Simulation summary

crystal; space group; experiment; functional; average volume per atom [Å³/atom]
A15 Nb3Ge; -; volume 17.25 Å³/atom (diffraction); r2SCAN+D3; 16.8
AlSrLiF6 (LiSAF); -; -; PBE; 13.2
1T-ZrS2; -; -; LDA; 21.1
L21 AlZrNi2; -; -; r2SCAN; 14.1
FeB-type TiSi; #62; -; optB86b-vdW; 14.8
cubic USi3; #221; volume 16.44 Å³/atom (diffraction); rev-vdW-DF2; 16.3
orthorhombic MgCs2Ge3Se8; #19; volume 30.95 Å³/atom (293 K, diffraction); AM05; 34.3
corundum-type Ta2Mg4O9; #165; volume 10.82 Å³/atom (diffraction); PBE; 11.1
brucite MgO2H2; #164; volume 8.15 Å³/atom (diffraction); BLYP; 9.1
monoclinic In2Na2SiS6; #9; volume 24.43 Å³/atom (293 K, diffraction); AM05; 25.7
monoclinic Ga2BaSi2O8; #15; volume 14.71 Å³/atom (diffraction); r2SCAN+D3; 14.6
wolframite-type MoMgO4; -; MoMgO4 (C2/m): volume 13.23 Å³/atom (293 K, diffraction); r2SCAN+D3; 10.8